Computed values

| formula | space group | system | method | remark | result | measured |
|---|---|---|---|---|---|---|
| GaZr2 | I4/mcm, no. 140 | (101) face, film thickness 6.3 Å | r²SCAN | doubtful: it includes the strain energy of another functional's geometry | γ_surf 1.83 J/m2 | - |
| α-HO2Sc | Pnma, no. 62 | neutral V_H defect, 32-atom supercell, referenced to the pure elements | LDA | doubtful: it includes the strain energy of another functional's geometry | formation enthalpy 3.59 eV | - |
| zirconium trialuminide | Fmmm, no. 69 | - | GGA-PBEsol | doubtful: it relaxed to a cell whose proportions differ from the given one's by over 8% | cell volume per atom 17.1 Å3/atom | ZrAl3 (I4/mmm): volume = 17.28 Å³/atom (diffraction) |
| Zn2SnGeN4 | Pc | - | GGA-PBE | - | computed VBM–CBM gap 0.71 eV | - |
| BiFeO6SbSc | R3, no. 146 | - | SevenNet-0 (machine-learned potential) | - | bulk modulus K 52 GPa | - |
| CoNi2Al3 | P21/m | - | PET-OMat-S (machine-learned potential) | without LO-TO splitting | ω_max(Γ) 358 1/cm | - |
| lead dichloride | Fm-3m, no. 225 | (110) face, film thickness 9.8 Å | MACE-MPA-0 (machine-learned potential) | - | γ_surf 0.12 J/m2 | - |
| GeNi2Si | Pmc2_1, no. 26 | (010) face, film thickness 5.7 Å | PET-OMat-S (machine-learned potential) | - | γ_surf 1.79 J/m2 | - |